Calculated properties

NbAl2 (space group P6/mmm) by PET-OMat-S (machine-learned potential) → lowest optical phonon at the zone centre (negative if imaginary) 104.5 cm⁻¹
AuAg5 (space group P4/mmm) by DFT (PBEsol) → density of states within about 0.2 eV of the Fermi level 0.276 states/eV per atom, Drude plasma energy (mean over directions) 8.538 eV, Drude plasma energy (in the basal plane) 8.741 eV, Drude plasma energy (along c) 8.118 eV, resistivity times mean free path, ρλ (mean over directions) 9.127 10⁻¹⁶ Ω m², resistivity times mean free path, ρλ (in the basal plane) 8.636 10⁻¹⁶ Ω m²
NbSiAs (space group P4/nmm, No. 129), -3% biaxial strain in the (110) plane, other dimensions held by HSE03 → computed band gap 0.00 eV; vs expt.: unstrained NbSiAs (P4/nmm): band gap = 0 eV (a metal, no gap)
ordered In₀.₇₅Ga₀.₂₅Sb (space group P4̄m2, No. 115) by DFT (r2SCAN) → lattice constant a 4.557 Å, lattice constant c 12.94 Å, density 5.569 g/cm³, mean distance to the nearest neighbour 2.779 Å
ordered Sc₀.₅Al₀.₅N (space group Pmmm, No. 47) by hybrid DFT (HSE06) → computed band gap 1.72 eV
BaSr₃Mg₂As₄ (barium strontium magnesium arsenide) (space group Cm, No. 8) by DFT (r2SCAN) → shortest distance from Ba to its first shell of neighbours 3.161 Å, longest distance from Ba to its first shell of neighbours 3.450 Å
LuWF6 (space group Fm-3m) by SevenNet-0 (machine-learned potential) → bulk modulus 77 GPa
HfCuP (space group P-6m2) by MACE-MPA-0 (machine-learned potential) → elastic constant C44 100.6 GPa, Poisson's ratio (Hill average) 0.285, longitudinal speed of sound in a polycrystal 5.285 km/s, transverse speed of sound in a polycrystal 2.900 km/s, elastic Debye temperature 391.6 K
InAuSb₂ (indium gold antimonide) (space group Cmmm, No. 65) by DFT (PBEsol) → density of states within about 0.2 eV of the Fermi level 0.535 states/eV per atom, mean Fermi velocity 7.231 10⁵ m/s
Y-Sc-Cu compound YScCu (space group I4mm, No. 107) by LAK → density of states within about 0.2 eV of the Fermi level 0.938 states/eV per atom, mean Fermi velocity 2.520 10⁵ m/s
Pd-Au-Ag-In compound PdAu₂AgIn (space group P3m1, No. 156) by PET-OMat-S (machine-learned potential) → volume 20.2 Å³/atom
cubic BaZrO₃ (space group Pm3̄m, No. 221) by optPBE-vdW → volume 15.2 Å³/atom; vs expt.: volume = 14.73 Å³/atom (diffraction)
PdNiIn (space group P4/nmm) by DFT (PBEsol) → volume 15.6 Å³/atom
Zn₂Hg₂SeTe₃ (space group P3m1, No. 156), -2.4% biaxial strain in the (10-10) plane by Stillinger-Weber (force field) → energy relative to the unstrained cell 8.074 meV/atom, mean in-plane stress, positive in tension -1.843 GPa
half-Heusler TiIrAs (space group F4̄3m, No. 216), +0.5% biaxial strain in the (001) plane by DFT (r2SCAN) → energy relative to the unstrained cell 0.519 meV/atom, mean in-plane stress, positive in tension 1.135 GPa
Cd2SnO4 (space group Pbam) by PET-MAD-S 1.6+D3(BJ) (machine-learned potential) → mean lattice thermal conductivity at 300 K 7.538 W/(m K), mean lattice thermal conductivity at 300 K with a single isotope of each element 7.634 W/(m K)
CuAu-ordered CuAlSe₂ (space group P4̄m2, No. 115), +1.6% uniaxial strain along [110], other dimensions held by PET-MAD-S 1.6+D3(BJ) (machine-learned potential) (remark: without LO-TO splitting) → top optical phonon 384 cm-1
Zn₄As₂IBr (space group I4̄, No. 82), -1.6% biaxial strain in the (100) plane by DFT (LDA) → energy relative to the unstrained cell 2.242 meV/atom, mean in-plane stress, positive in tension -0.901 GPa
SrCdAsI (space group R3̄m, No. 166) by HSE06+D3(BJ) → volume 30.7 Å³/atom
Ba-Rh-Ag compound BaRhAg₂ (space group R3m, No. 160) by HSE12s+SOC → computed band gap 0.00 eV
Zr-Ti-Mn-Al compound Zr₂TiMnAl₃ (space group P6mm, No. 183) by SevenNet-l3i5 (machine-learned potential) → Poisson's ratio (Hill average) 0.315, longitudinal speed of sound in a polycrystal 6.221 km/s, transverse speed of sound in a polycrystal 3.230 km/s, elastic Debye temperature 412.4 K
SrZnInGe₂ (strontium zinc indium germanide) (space group Imm2, No. 44) by hybrid DFT (HSE06) (remark: without LO-TO splitting) → top optical phonon 218 cm-1
Al₇As₄Sb₃ (space group R3m, No. 160) by DFT (PBEsol) → bulk modulus 62 GPa
Sc₂NbSiO₇ (space group Cm, No. 8) by AM05+U (remark: doubtful: a missing or small moment may come from starting with too little spin, or none) → density of states within about 0.4 eV of the Fermi level 0.382 states/eV per atom
Ge₄Sn₂S₄TeSe (space group Cm, No. 8), -1.5% biaxial strain in the (001) plane by DFT (PBEsol) → lowest optical phonon at the zone centre (negative if imaginary) 24.78 cm⁻¹
NaAsSe₂ (space group R3̄m, No. 166) by DFT (PBEsol) (remark: doubtful) → mean electronic relative permittivity 14.25, long-wavelength refractive index (mean over directions) 3.776
HfWPtS₆ (hafnium tungsten platinum sulfide) (space group P3m1, No. 156) by r2SCAN+rVV10 → density of states within about 0.2 eV of the Fermi level 0.174 states/eV per atom
Pb₃Sn₂SeTe₄ (space group I4mm, No. 107) by DFT (r2SCAN) → lowest optical phonon at the zone centre (negative if imaginary) -40.22 cm⁻¹
MnPtF₆ (manganese platinum fluoride) (space group R3̄, No. 148) by DFT (PBEsol) → energy of formation -1.76 eV/atom
AlInSbBi (space group Pmm2, No. 25), -0.8% biaxial strain in the (010) plane by DFT (r2SCAN) → volume 33.3 Å³/atom
Ti-Ir-Cu-In compound Ti₃IrCuIn₃ (space group P6̄, No. 174) by DFT (r2SCAN) → density 8.790 g/cm³, mean distance to the nearest neighbour 2.684 Å, lattice constant a 7.264 Å, lattice constant c 3.075 Å, mean distance from the Cu site to its 11 nearest neighbours 2.804 Å
In2Ga3P4As (space group R3m) by HSE12s → computed smallest direct gap 1.091 eV, hole mass (harmonic mean over directions) 0.248 m_e